Simulation summary

CdIMnP [Cm], +2% biaxial strain parallel to (001) | DFT (LDA) | DOS near E_F (about ±0.4 eV): 0.381 states/eV per atom | maximum site-projected spin moment: 3.709 μ_B | total energy per atom referenced to zero strain: 1.177 meV atom⁻¹ | mean in-plane stress (negative in compression): 0.320 GPa
NbO₈TiV₂ [Cmmm], -1.5% (001) biaxial strain, out-of-plane dimension fixed | DFT-PBEsol | DOS near E_F (about ±0.4 eV): 0.449 states/eV per atom | spin polarization near E_F: 84.52 % | maximum site-projected spin moment: 1.278 μ_B | total energy per atom referenced to zero strain: 8.265 meV atom⁻¹ | mean in-plane stress (negative in compression): -8.284 GPa
Si7C4Ge3 [Cm] | DFT-PBE | DOS near E_F (about ±0.4 eV): 0.124 states/eV per atom
MoVS4 [P-3m1] | DFT (LDA) | DOS near E_F (about ±0.4 eV): 0.361 states/eV per atom | spin polarization near E_F: -7.82 % | maximum site-projected spin moment: 0.351 μ_B
Co₃F₈Na₂ [R-3m] | DFT-PBEsol | DOS near E_F (about ±0.4 eV): 0.728 states/eV per atom | spin polarization near E_F: -100 % | maximum site-projected spin moment: 2.614 μ_B
Pt3Pd4NiSi8 [Pm], +3% uniaxial strain along [100] | DFT (r2SCAN) | DOS near E_F (about ±0.4 eV): 0.242 states/eV per atom
Pt4S5Se3 [Pm] | PBE+D3(BJ) | DOS near E_F (about ±0.4 eV): 0.173 states/eV per atom
TiTaNbC3 [P-3m1], P-3m1 order with 33% unlike pairs | rev-vdW-DF2 | DOS near E_F (about ±0.4 eV): 0.325 states/eV per atom
LiNb₂O₅ [Cmcm] | DFT (LDA) | DOS near E_F (about ±0.4 eV): 0.230 states/eV per atom
HfN₂Zr [Cm] | WC | DOS near E_F (about ±0.4 eV): 0.319 states/eV per atom
Al₂C₄Hf₃Nb₃ [P3m1] | PBE+SOC | DOS near E_F (about ±0.4 eV): 0.323 states/eV per atom
HfNbO₄ [Pc], same cell size and shape as HfVO₄ | DFT (LDA) | DOS near E_F (about ±0.4 eV): 0.393 states/eV per atom
Mo₂Se₈TaW [P3m1] | PBE+D3(BJ) | DOS near E_F (about ±0.4 eV): 0.201 states/eV per atom
C₂HfW₃ [P6₃/mmc], -1% biaxial strain parallel to (0001) | vdW-DF-cx | DOS near E_F (about ±0.4 eV): 0.704 states/eV per atom | total energy per atom referenced to zero strain: 3.019 meV atom⁻¹ | mean in-plane stress (negative in compression): -4.249 GPa
C₃HfN₃Ti₅ [Cm], +3.6% (100) biaxial strain, out-of-plane dimension fixed | vdW-DF-cx | DOS near E_F (about ±0.4 eV): 0.334 states/eV per atom
O₈SnW₃ [R-3] | PW91 | DOS near E_F (about ±0.4 eV): 0.467 states/eV per atom
Ni₃P₈Ti₄ [P-4m2] | DFT-PBEsol | DOS near E_F (about ±0.4 eV): 0.455 states/eV per atom
Mo₃ReS₆Se₂ [Cm] | rVV10 | DOS near E_F (about ±0.4 eV): 0.289 states/eV per atom
CoFe2Pt4Ni5 [Pmm2] | DFT (r2SCAN) | DOS near E_F (about ±0.4 eV): 0.692 states/eV per atom | spin polarization near E_F: -58.08 % | maximum site-projected spin moment: 3.300 μ_B
C₃Ge₅Si₈ [Cm], -1.2% biaxial strain parallel to (001) | PBE+D3(BJ) | DOS near E_F (about ±0.4 eV): 0.166 states/eV per atom
CN₃Nb₄ [Cmm2] | SCAN | DOS near E_F (about ±0.4 eV): 0.330 states/eV per atom
Ga₁₆Ni₇Ti₆ [Fm-3m], at 6 GPa | DFT-PBEsol | DOS near E_F (about ±0.4 eV): 0.438 states/eV per atom
CMn₃Zn [Pm-3m], FM ordering | RPBE | DOS near E_F (about ±0.4 eV): 0.717 states/eV per atom | spin polarization near E_F: -33.08 % | maximum site-projected spin moment: 2.383 μ_B [experiment: CMn3Zn (Pm-3m): ordered moment = 1.3 μB (powder, for Mn, 295 K, neutron diffraction)]
N₃VW₂ [R32], R32 ordering, 58% unlike pairs | DFT (LDA) | DOS near E_F (about ±0.4 eV): 0.484 states/eV per atom | E − E(R32 order, 67% unlike pairs): 9.204 meV atom⁻¹